{"compound": "HfTiAsP", "space_group": "P-6m2", "method": "PET-OMat-S (machine-learned potential)", "Hill shear modulus [GPa]": 85.07, "Young's modulus (Voigt–Reuss–Hill average) [GPa]": 209.8, "C11 [GPa]": 211.0, "C12 [GPa]": 75.10, "C13 [GPa]": 94.18, "C33 [GPa]": 234.9}
{"compound": "CV2", "space_group": "P-3m1", "system": "Ir atom occupying a vanadium lattice site (Ir_V), 1 in 18", "method": "DFT-PBEsol", "ΔE_sub [eV]": 0.75}
{"compound": "La4AsTe7", "space_group": "P-4m2", "system": "neutral As interstitial, 24-atom cell, from the pure elements", "method": "DFT (r2SCAN)", "remark": "doubtful: the cell's symmetry or starting geometry may have kept it from a lower structure", "E_form [eV]": 3.33}
{"compound": "Cd3HgSe2Te2", "space_group": "Amm2", "method": "PET-OMat-S+D3(BJ) (machine-learned potential)", "Hill shear modulus [GPa]": 12.19, "Young's modulus (Voigt–Reuss–Hill average) [GPa]": 33.41, "ν_VRH": 0.370}
{"compound": "GaS", "space_group": "Pnnm", "system": "(001) face, 10.9 Å film", "method": "hybrid DFT (HSE06)", "remark": "doubtful: it includes the strain energy of another functional's geometry", "surface formation energy [J/m2]": 0.59}
{"compound": "MgScNi", "space_group": "Cmcm", "system": "(001) surface, 7.5 Å film", "method": "HSEsol", "vacuum work function [eV]": 3.66}
{"compound": "Ca4MgTe5", "space_group": "R-3m", "system": "(11-20) face, 8.8 Å film", "method": "TASK", "computed band gap [eV]": 2.90}
{"compound": "FeCoNi3", "space_group": "I4mm", "method": "DFT-PBEsol", "density of states within about 0.2 eV of the Fermi energy [states/eV per atom]": 1.138, "spin polarization near E_F [%]": -66.08, "maximum atom-resolved spin moment [μ_B]": 2.512}
{"compound": "Mg3CrN4", "space_group": "Pmn21", "system": "Si substituting for N (site 1 of 3), 12.5% Si", "method": "PBEsol+DMFT", "max. long-lived d moment (PM state) [μ_B]": 0.143, "highest instantaneous on-site magnetic moment of the d electrons [μ_B]": 1.766}
{"compound": "MgCd2SSe2", "space_group": "Cmc21", "system": "(100) face, 12.6 Å film", "method": "MACE-MPA-0+D3(BJ) (machine-learned potential)", "surface formation energy [J/m2]": 0.43}
{"compound": "MoWSi3C5", "space_group": "Cm", "method": "DFT (r2SCAN)", "ΔE_f [eV atom⁻¹]": 0.27}
{"compound": "SmN", "space_group": "Fm-3m", "experiment": "SmN (Fm-3m): optical gap 1.3 eV (give or take 0.1, at an unstated temperature, by optical reflection and transmission, on a polycrystalline film)", "method": "r2SCAN+SOC", "computed band gap [eV]": 0.00}
{"compound": "MgHfZr6", "space_group": "P4/mmm", "system": "Ti substituting for Zr (next to 4 Hf and 8 Zr), 1 in 24", "method": "DFT (r2SCAN)", "density of states within about 0.4 eV of the Fermi energy [states/eV per atom]": 1.161}
{"compound": "Ti3TaC", "space_group": "C2/m", "method": "SOGGA11", "density of states within about 0.4 eV of the Fermi energy [states/eV per atom]": 0.971}
{"compound": "Y2ZnGa3", "space_group": "P3m1", "system": "(11-20) surface, 6.5 Å film", "method": "DFT-PBEsol", "remark": "doubtful", "density of states within about 0.2 eV of the Fermi energy [states/eV per atom]": 0.801}
{"compound": "Ti2In5", "space_group": "P4/mbm", "system": "Hf atom occupying a Ti lattice site (HfTi), 1 in 8", "method": "DFT (r2SCAN)", "density of states within about 0.4 eV of the Fermi energy [states/eV per atom]": 0.614}
{"compound": "Sr2NF", "space_group": "Fd-3m", "method": "DFT-PBEsol", "remark": "doubtful", "hole conductivity effective mass (directional harmonic mean) [m_0]": 5.578}
{"compound": "Sr8Si3GeO16", "space_group": "P1", "method": "DFT-PBEsol", "remark": "doubtful", "hole conductivity effective mass (directional harmonic mean) [m_0]": 2.473}
{"compound": "GaAl2AsSb2", "space_group": "Cm", "method": "DFT-PBEsol", "remark": "doubtful", "⟨ε_∞⟩": 13.19, "polarization-averaged long-wavelength refractive index": 3.631}
{"compound": "ZnIn3AsSe4", "space_group": "P1", "system": "neutral Ar at an interstitial site (Ar_i), 36-atom cell, from the pure elements", "method": "DFT-PBEsol", "E_form [eV]": 2.32}
{"compound": "Zr8ZnO9", "space_group": "P1", "system": "middle pair", "method": "DFT (r2SCAN)", "minimum Zn–Zn separation [Å]": 4.258}
{"compound": "cubic Cs2NaAlF6", "space_group": "Fm-3m", "experiment": "Cs2NaAlF6 (R-3m): volume 16.46 Å³/atom (diffraction)", "method": "PET-MAD-S 1.6 (machine-learned potential)", "V/N [Å³/atom]": 15.8}
{"compound": "Zr3Ti3Ir2", "space_group": "R32", "method": "AM05", "remark": "doubtful: it includes the strain energy of another functional's geometry", "ΔE_f [eV atom⁻¹]": -0.46}
{"compound": "W6PtAl", "space_group": "Pm-3", "method": "hybrid DFT (HSE06)", "remark": "doubtful: it includes the strain energy of another functional's geometry", "ΔE_f [eV atom⁻¹]": -0.04}